Computed values

crystal; symmetry; system; theory; mean atomic volume [Å³ per atom]; observed
Ru4Ge3Pb; R3; -; PET-OMat-S (machine-learned potential); 15.9; -
indium gallium nitride (InGaN2); Cm, No. 8; -; GFN1-xTB (tight binding); 14.9; -
AgAsSe2; R-3m, No. 166; -; r2SCAN; 21.4; volume 22.54 Å³/atom (diffraction)
Nb4VC2N3; P-6m2, No. 187; -2.25% uniaxial strain along [11-20]; PBEsol; 10.3; -
lanthanum nickel aluminum oxide (La2NiAlO6); P4/mmm, No. 123; -; PBE; 11.2; -
Al2AsSb; Cm, No. 8; Cm order with 61% unlike pairs; PBE; 26.7; -
LuNaSSe; I41md, No. 109; -; PBE+D3; 22.3; -
Na4Au2SbAs; Amm2; +0.75% biaxial strain in the (100) plane; PET-OMAD-S (machine-learned potential); 23.9; -
RbHg2AsSe; I-4m2, No. 119; -; PBE; 35.7; -
L12 Cu3Al; Pm-3m; -; SevenNet-0 (machine-learned potential); 12.5; -
AlPS4; I222, No. 23; +1.6% biaxial strain in the (001) plane; LDA; 22.8; unstrained AlPS4 (P222): volume 23.99 Å³/atom (diffraction)
LiCd3; Pm-3m; -; PET-OMat-S (machine-learned potential); 20.8; -
SnGeSi4O12; C2, No. 5; -2% biaxial strain in the (001) plane; PBE; 13.7; -
VWO5; I4mm; at 5 GPa; r2SCAN; 16.0; -
Ru4Ge3C; R3, No. 146; +0.5% uniaxial strain along [0001]; revTPSS; 13.3; -
magnesium zinc oxide (Mg3ZnO4); P3m1, No. 156; -; PET-OMAD-S (machine-learned potential); 11.9; -
gallium scandium oxide (GaScO3); R3m, No. 160; -; RPBE; 12.3; -
HfMn6Sn6 intermetallic; P6/mmm, No. 191; -; PBEsol; 16.6; -
hafnium zirconium niobium nitride (HfZrNb2N4); Pmm2, No. 25; -; r2SCAN; 11.2; -
zinc tin nitride (ZnSnN2); Pm, No. 6; -; r2SCAN; 13.6; -
monoclinic CoSb2; P21/c, No. 14; -1.2% uniaxial strain along [100]; SevenNet-0 (machine-learned potential); 20.4; -
V2Ir3Cu3 intermetallic; P-4m2, No. 115; at 10 GPa; PBEsol; 12.4; -
Mg2GeSiN4; Pc, No. 7; +0.75% uniaxial strain along [100]; PET-OMat-S (machine-learned potential); 11.5; -
HgZnSTe; R3m, No. 160; at 4 GPa; revPBE+D3(BJ); 25.0; -